When rhombohedral V2O3 is calculated with SevenNet-0 (machine-learned potential) (remark: without LO-TO splitting), the ω_max(Γ) is 606 1/cm.
When SrMg2F6 [P-31m] is calculated with vdW-DF-cx (remark: without LO-TO splitting), the ω_max(Γ) is 446 1/cm.
When Na3TaSSe3 [R3m] is calculated with DFT (r2SCAN) (remark: without LO-TO splitting), the ω_max(Γ) is 423 1/cm.
In experiments on unstrained Mg2GeO4 (Fd-3m), the highest zone-centre phonon is 777 cm⁻¹ (powder, Raman). When orthorhombic Mg2GeO4 [Imma] (+2% uniaxial strain along [001], other dimensions held) is calculated with PET-OMat-S (machine-learned potential) (remark: without LO-TO splitting), the ω_max(Γ) is 738 1/cm.
We ran DFT (r2SCAN) on K2Li2SnSe4 [C2/m] (remark: without LO-TO splitting) and found that its ω_max(Γ) is 427 1/cm.
When Bi3SbSe6 [R3m] is calculated with r²SCAN+D3(BJ) (remark: without LO-TO splitting), the ω_max(Γ) is 197 1/cm.
We ran hybrid DFT (HSE06) on NiSi2 [Fm-3m] (+3% uniaxial strain along [110]) (remark: without LO-TO splitting) and found that its ω_max(Γ) is 369 1/cm.
When InGaB2As3Sb [Cm] is calculated with MACE-MPA-0 (machine-learned potential) (remark: without LO-TO splitting), the ω_max(Γ) is 386 1/cm.
In experiments on Sb2Te3 (rhombohedral, R-3m), the highest zone-centre phonon is 165 cm⁻¹ (Raman spectroscopy). When orthorhombic Sb2Te3 [Fdd2] is calculated with DFT-PBEsol (remark: doubtful: it relaxed to a cell whose proportions differ from the given one's by over 8%; without LO-TO splitting), the ω_max(Γ) is 160 1/cm.
We ran hybrid DFT (HSE06) on orthorhombic SnTaV2 [Cmcm] (on the lattice of Ti2TaSn) (remark: without LO-TO splitting) and found that its ω_max(Γ) is 254 1/cm.
When GaNbO4 [Cmcm] (on the lattice of LuNbO4) is calculated with DFT (r2SCAN) (remark: without LO-TO splitting), the ω_max(Γ) is 886 1/cm.
We ran PET-OMAD-S (machine-learned potential) on tetragonal LaTeBr [P4/nmm] (on the lattice of LaTeCl) (remark: without LO-TO splitting) and found that its ω_max(Γ) is 176 1/cm.